MACE-MPA-0 (machine-learned potential) run on monoclinic Ge6Si (Cm), B_Si center (site 2 of 2), substitution level 1/6 finished: substitution energy = 1.32 eV
DFT (r2SCAN) run on PbGeS2, free-standing 2D crystal finished: E_vac − E_CBM = 2.93 eV
DFT-PBEsol run on rhombohedral perovskite CsGeBr3, Ga_Ge center, substitution level 1/7 finished: unit-cell edge length a = 7.726 Å, c = 9.530 Å, average distance from the dopant site to its 6 nearest neighbors = 2.740 Å, ΔV/V (per-atom volumes) = -1.446 %
vdW-DF2 run on half-Heusler AuMnSn finished: DOS near EF (about ±0.4 eV) = 0.297 states/eV per atom, spin polarisation near the Fermi level = 32.48 %, max. atomic spin moment ms = 4.052 Bohr magnetons; vs observed: ordered moment 3.8 μB (for Mn)
r²SCAN+D3(BJ) run on tetragonal CuSnO2 (P4mm), free-standing 2D crystal, 2-layer stack finished: cleaving energy = 0.34 J/m^2
DFT (r2SCAN) run on monoclinic IrTe2 (C2/m), (010) surface, film thickness 8.0 Å finished: calculated energy gap = 0.00 eV; vs observed: bulk IrTe2 (C2/m): band gap 0 eV (a metal, no gap)
vdW-DF-cx run on tetragonal MoRu2Co (P4/mmm), neutral V_Mo center, 32-atom supercell, elemental reference states (remark: doubtful: it includes the strain energy of another functional's geometry) finished: defect formation energy = 3.61 eV
DFT-PBEsol run on HfZr3Si4S4 (I4mm) finished: bulk modulus B0 = 141 GPa
DFT-PBEsol run on orthorhombic TaW2Mo (Cmm2), (010) surface, film thickness 9.0 Å finished: mean NN distance = 2.702 Å, distance between the top and bottom atomic planes of the slab = 6.906 Å, shortest interatomic distance = 2.673 Å
DFT-PBEsol run on monoclinic TaSbO5 (Pm), F_O center (next to 2 Sb), substitution level 1/20 finished: unit-cell edge length a = 3.874 Å, b-axis lattice constant = 3.868 Å, c = 6.810 Å, average distance from the dopant site to its 2 nearest neighbors = 2.031 Å, ΔV/V (per-atom volumes) = 1.671 %
WC run on rhombohedral Cu3AgO2 (R-3m) (remark: doubtful: it includes the strain energy of another functional's geometry) finished: Cu2O–Ag2O mixing energy (Pn-3m endmembers as reference) = -30.71 meV atom⁻¹
DFT-PBEsol run on trigonal CrHf2CN2 (P3m1) finished: Hill-averaged shear modulus GH = 171.2 GPa, polycrystalline Young's modulus (Hill) = 418.7 GPa, C11 = 509.7 GPa, C12 = 149.8 GPa, C13 = 145.8 GPa, C33 = 384.3 GPa
DFT-PBEsol run on cubic HgFeAl4S8 (F-43m), neutral V_Al center, supercell of 28 atoms finished: DOS near EF (about ±0.4 eV) = 0.400 states/eV per atom, spin polarisation near the Fermi level = -13.54 %, total spin moment ms of the cell = 8.158 Bohr magnetons, max. atomic spin moment ms = 3.417 Bohr magnetons
DFT (LDA) run on trigonal ordered Ga0.25Al0.75N (P3m1), neutral V_Al center (site 3 of 3), supercell of 32 atoms finished: max. atomic spin moment ms = 0.257 Bohr magnetons
revPBE run on tetragonal CeAsS (P4/nmm) finished: max. atomic spin moment ms = 0.670 Bohr magnetons
HSE03 run on orthorhombic Sb2Te3 (Pnma), free-standing 2D crystal, 1 monolayer finished: calculated minimum direct band gap = 1.094 eV
SevenNet-l3i5 (machine-learned potential) run on BiSbSeTe2, neutral V_Te center (site 3 of 4) in a sheet, 20-atom supercell, elemental reference states finished: defect formation energy = 1.10 eV
PET-MAD-S 1.6 (machine-learned potential) run on orthorhombic Ca3In2As4 (Pnnm) finished: volume per atom = 25.9 A^3/atom
DFT-PBEsol run on Li2TaNbO6 (R3) finished: mass per unit volume = 6.062 g/cm³, mean NN distance = 1.932 Å, unit-cell edge length a = 5.138 Å, c = 13.79 Å, avg. distance from Ta to its 6 NNs = 1.994 Å, avg. distance from Nb to its 6 NNs = 1.991 Å
DFT (LDA) run on cubic GaSb, (110) surface, film thickness 8.6 Å finished: E_vac − E_CBM = 4.24 eV; vs observed: electron affinity 4.06 eV (single crystal, (110) face, photoelectric threshold minus gap)
PBE+D3(BJ) run on trigonal ZrSeTe (P3m1), free-standing 2D crystal, 5-layer stack finished: calculated energy gap = 0.00 eV
DFT-PBEsol run on C16 Al2Cu, (100) surface, film thickness 9.0 Å finished: γ_surf = 1.54 J/m^2
DFT-PBE run on CuPt-ordered Ga0.5Al0.5As, (11-20) surface, film thickness 6.0 Å finished: calculated energy gap = 0.24 eV
DFT (r2SCAN) run on cubic Lu3ScS4 (Pm-3m) finished: unit-cell edge length a = 5.330 Å
DFT-PBE run on BaScGeSi, slab cut parallel to the (010) plane, ~8 Å thick, indexed on the ordered crystal's axes, outermost Ge replaced by Al finished: mean NN distance = 2.767 Å, z_max − z_min of the atomic positions = 6.781 Å, nearest-neighbour separation between a substitutional atom and the host film = 2.453 Å
DFT (LDA) run on trigonal ZrSSe (P3m1), free-standing 2D crystal, 1 monolayer (remark: doubtful) finished: E_vac − E_CBM = 5.48 eV
DFT (LDA) run on hexagonal Mg2PtSi (P6_3/mmc) (remark: doubtful: it includes the strain energy of another functional's geometry) finished: E_f = -0.66 eV/atom
DFT (LDA) run on Ti3CN2 (P21/m), (100) surface, 15.7 Å film finished: workfunction = 4.04 eV
MACE-MPA-0 (machine-learned potential) run on orthorhombic PtNiGeSi (Pmc2_1) finished: E_f = -0.45 eV/atom
DFT-PBEsol run on NdMn2Si2 (I4/mmm), (100) surface, 3.9 Å film finished: mean NN distance = 2.468 Å, distance between the top and bottom atomic planes of the slab = 2.211 Å, shortest interatomic distance = 2.344 Å
HSE06@PBE run on trigonal ordered In0.5Ga0.5P (P3m1), (11-20) surface, film thickness 6.0 Å finished: E_vac − E_CBM = 4.18 eV
PBEsol+D3(BJ) run on tetragonal AgO4I (I-42m), Te_I center, doped with 25% tellurium, biaxially strained by -1% in the ordered crystal's own (001) plane (remark: doubtful) finished: total spin moment ms of the cell = 1 Bohr magnetons, max. atomic spin moment ms = 0.178 Bohr magnetons